Task: estimate the PBEsol result for PtCuPS2 (Cmc21).
Answer: average volume per atom 16.2 Å3/atom

Q: What does SevenNet-0 (machine-learned potential) give for Zr4V3CrGe4 (C2/m)?
A: The compression modulus is 141 GPa.

Task: estimate the LDA result for CaCd2ZnTe4 (R3m).
Answer: formation energy -0.60 eV/atom

Q: What does PBEsol give for HfAu2Cu (P4/mmm) (on the lattice of TaAu2Cu)?
A: The near-Fermi-level density of states (DOS, window half-width ≈ 0.2 eV) is 0.531 states/eV per atom.

Task: estimate the r2SCAN result for BiLaNa₂S₂Te₂ (P2/m).
Answer: formation energy -1.30 eV/atom

Task: estimate the PBEsol result for At₆Cs₂K₃Rb (Cm).
Answer: compression modulus 10 GPa

Q: What does MACE-MPA-0 (machine-learned potential) give for intermetallic MgNb₂Ti (P4/mmm)?
A: The average volume per atom is 18.4 Å3/atom.

Task: estimate the r2SCAN result for ordered Mg₀.₄Hg₀.₂Zn₀.₄Te (R3m) (remark: without LO-TO splitting).
Answer: top zone-centre optical mode 284 cm⁻¹

Task: estimate the r2SCAN result for Nb2W3C2N3 (P3m1).
Answer: ρ(300 K) 31.5 micro-ohm cm

Q: What does r2SCAN give for intermetallic Pt₃AuZn₄ (P4/mmm)?
A: The average volume per atom is 14.5 Å3/atom.

Q: What does SevenNet-0 (machine-learned potential) give for Au₃F₂S (Immm)?
A: The ω_max(Γ) of the simulation cell is 225.8 cm⁻¹.

Q: What does Tersoff (force field) give for GeSi₂ (Imma) (at p = 4 GPa)?
A: The average volume per atom is 20.0 Å3/atom.

Q: What does r2SCAN give for the yttrium platinum phosphide YPt₃P (P4mm) (-2% isotropic strain within the (001) plane)?
A: The length of lattice vector a is 3.897 Å, the lattice constant c is 5.576 Å, the density is 13.82 g/cm^3, the mean nearest-neighbour (NN) spacing is 2.422 Å, the shortest Pt–neighbor distance in the first coordination shell is 2.246 Å and the longest center-to-vertex distance in the Pt coordination polyhedron is 2.355 Å.

Task: estimate the HSE06 result for AcCsSeTe (R3m) (under uniaxial strain of +0.5% in the [112̄0] direction).
Answer: calculated band-gap energy 2.75 eV

Task: estimate the PBEsol result for Nb2WMo (Fm-3m).
Answer: average volume per atom 16.4 Å3/atom

Task: estimate the PBEsol result for K2GeBr4 (C2/m) (+1% biaxial strain in the (001) plane).
Answer: average volume per atom 31.4 Å3/atom

Q: What does LDA give for titanium monosulfide (TiS) (P6₃/mmc) (under uniaxial strain of -3.6% in the [11̄00] direction)?
A: The average volume per atom is 13.7 Å3/atom.
Experiment gives unstrained TiS (P63/mmc) a volume of 15.18 Å³/atom (diffraction).

Task: estimate the PBEsol+DMFT result for intermetallic NiAuAl₂ (R3m).
Answer: largest long-lived d-shell local moment in the paramagnetic state 0.117 Bohr magnetons, maximum equal-time d-shell moment 0.969 Bohr magnetons and quasiparticle mass enhancement 1.302

Q: What does r2SCAN give for intermetallic Ta₂V₃W (R3̄m)?
A: The length of lattice vector a is 5.074 Å, the lattice constant c is 12.51 Å, the density is 12.48 g/cm^3 and the mean nearest-neighbour (NN) spacing is 2.685 Å.

Q: What does HLE17 give for As₂CdO₆Pb (R3)?
A: The calculated band-gap energy is 1.18 eV.

Q: What does r2SCAN give for the actinium indium sulfide AcInS₂ (P2₁/m)?
A: The formation energy is -1.72 eV/atom.

Q: What does r2SCAN+D3(BJ) give for the strontium titanium vanadium oxide SrTiV₂O₈ (P3̄m1) (remark: doubtful)?
A: The hole effective mass mh* harmonically averaged over directions is 2.067 mₑ.

Task: estimate the LDA result for Ca4CdAs (P4/mmm).
Answer: near-Fermi-level density of states (DOS, window half-width ≈ 0.2 eV) 0.446 states/eV per atom

Q: What does HSE06 give for Mg2LaAg (F-43m)?
A: The near-Fermi-level density of states (DOS, window half-width ≈ 0.2 eV) is 0.382 states/eV per atom and the avg. Fermi velocity vF is 4.186 10⁵ m/s.